DFT results

1. MnCN2 (P63/mmc), on the lattice of CoCN2: MS2 calculated bandgap energy 0.00 eV [measured: unstrained MnCN2 (R-3m): band gap = 3.4 eV (powder, 295 K, N K-edge X-ray emission and absorption)]
2. Mg2OS (I-42d): r2SCAN volume 16.3 Å3/atom
3. Ca4AuCu3 (Pmm2): LDA DOS within ~0.2 eV of EF 0.535 states/eV per atom
4. Ag2Cu4Pt (Imm2): EAM (force field) modulus of rigidity (Hill average) 20.12 GPa, Young's modulus E in the Hill approximation 57.00 GPa, polycrystalline Poisson's ratio ν (Hill average) 0.416, polycrystalline P-wave velocity 3.514 km s⁻¹, transverse wave speed cT in a polycrystalline solid 1.330 km s⁻¹, θD from the mean sound velocity 187.0 K
5. Pt6AgAu (P4/mmm), -3% biaxial strain in the (001) plane: PBEsol volume 15.1 Å3/atom
6. Cu2GaAlS4 (P1): PBEsol (remark: doubtful: it relaxed to a cell whose proportions differ from the given one's by over 8%) relative energy E_rel (reference: I-42m ordering) 37.02 meV per atom
7. α-Al4SiC4: MVS calculated direct band gap 2.288 eV [measured: smallest direct gap = 3.2 eV (hexagonal wurtzite-type Al4SiC4, phase modulated spectroscopic ellipsometry)]
8. HfNiGe2 (Pmn21), (100) in-plane biaxial strain of +3%, no out-of-plane cell relaxation: WC calculated bandgap energy 0.00 eV